Simulation summary

At the MS-PBEl level, Ti4S3O3 (space group C2, #5) (remark: doubtful: it includes the strain energy of another functional's geometry) shows a formation energy of -1.9 eV atom⁻¹.
According to hybrid DFT (HSE06), KLuIn2Br6 (space group R3, #146) has a lowest ω_opt(Γ) (< 0 if imaginary) of 34.55 1/cm.
At the DFT-PBEsol level, MnAgF6 (space group R-3) (remark: doubtful) shows a formation energy of -1.9 eV atom⁻¹.
According to MACE-MPA-0 (machine-learned potential), Pd4NiAu (space group P4/mmm, #123) has a cell volume per atom of 15 Å^3/atom.
At the DFT-PBEsol level, Ni3Pd3In2Sn4 (space group Imm2, #44) shows a cell volume per atom of 18 Å^3/atom.
At the DFT-PBEsol level, YLaSi2 (space group Amm2, #38) shows an electrical resistivity at 300 K of 42 μΩ cm.
At the hybrid DFT (HSE06) level, Al3BN4 (space group R3m, #160) shows a calculated band-gap energy of 4.2 eV.
According to LC-ωPBE, Mg2CdZnTe4 (space group I-42m) has a calculated smallest direct gap of 6.958 eV.
At the DFT (LDA) level, SnGe (space group R-3m) shows a cell volume per atom of 29 Å^3/atom.
According to DFT (r2SCAN), YPtAl (space group P-62m, #189) has an electrical resistivity at 300 K of 45 μΩ cm.
According to MACE-MPA-0 (machine-learned potential), ordered Ba0.5Ca0.5InAs0.5P0.5 (space group C2/m, #12) has a cell volume per atom of 29 Å^3/atom.
At the DFT (r2SCAN) level, hexagonal actinium oxide (space group P-3m1, #164) (under 8 GPa pressure) (remark: without LO-TO splitting) shows a highest phonon wavenumber at q = 0 (without LO–TO splitting) of 441 1/cm.
At the r2SCAN+D3(BJ)-ATM level, Ca3CdO4 (space group Pmmm, #47) (ε_biax = -0.5% in the (001) plane) shows a strain-induced change in total energy of 0.535 meV atom⁻¹ and a mean in-plane stress σ_∥ (positive = tensile) of -1.286 GPa.
At the DFT-PBEsol level, ordered Cs0.5Rb0.5CaBi (space group P4mm, #99) shows a lowest ω_opt(Γ) (< 0 if imaginary) of 42.87 1/cm.
At the DFT (r2SCAN) level, K5AgO2Te (space group P4/mmm, #123) shows an ε(0) of 7.
At the DFT (r2SCAN) level, AgSbTe (space group C2/m, #12) shows a N(E) within ~0.2 eV of E_F of 0.205 states/eV per atom.
According to PBE0, Zn2SnSeS3 (space group Cm) has a calculated smallest direct gap of 3.293 eV.
In the lab, unstrained FeAsTe (arsenopyrite type, P21/c) shows a density of 7.98 g/cm³ (298 K, X-ray density). According to hybrid DFT (HSE06), FeAsTe (space group P21/c, #14) (-3% [010] uniaxial strain) has a unit cell dimension a of 6.179 Å, a cell length b of 5.926 Å, a lattice parameter c of 6.210 Å, a theoretical density of 8.301 g/cm^3, an average nearest-neighbor distance of 2.370 Å and a shortest Te–neighbor distance in the first coordination shell of 2.508 Å.
According to r2SCAN+D3(BJ), YSc3S6 (space group Cm, #8) has a theoretical density of 3.095 g/cm^3, an average nearest-neighbor distance of 2.533 Å, a unit cell dimension a of 19.10 Å, a cell length b of 3.789 Å, a lattice parameter c of 6.570 Å and a β (conventional cell) of 110.1 degrees.
In experiments on Co (P63/mmc), the volume is 11.07 Å³/atom (diffraction). According to DFT (r2SCAN), hcp Co (space group P63/mmc) has a cell volume per atom of 11 Å^3/atom.
At the rev-vdW-DF2 level, ordered Hf0.5Zr0.5SeTe (space group P2/m, #10) shows a N(E) within ~0.2 eV of E_F of 0.189 states/eV per atom, a G_VRH of 20.29 GPa, a Hill-averaged Young's modulus of 49.66 GPa and a Poisson's ratio (Voigt–Reuss–Hill average) of 0.224.
According to DFT-PBEsol, SnPb2CGe2 (space group I-4m2) (remark: without LO-TO splitting) has a highest phonon wavenumber at q = 0 (without LO–TO splitting) of 406 1/cm.
At the DFT (LDA) level, ZrPt7 (space group Fm-3m, #225) shows a formation energy of -0.5 eV atom⁻¹.
At the r2SCAN+SOC level, Sr2Ag3AuAl6 (space group P-6m2, #187) (remark: doubtful: it includes the strain energy of another functional's geometry) shows a formation energy of -0.4 eV atom⁻¹.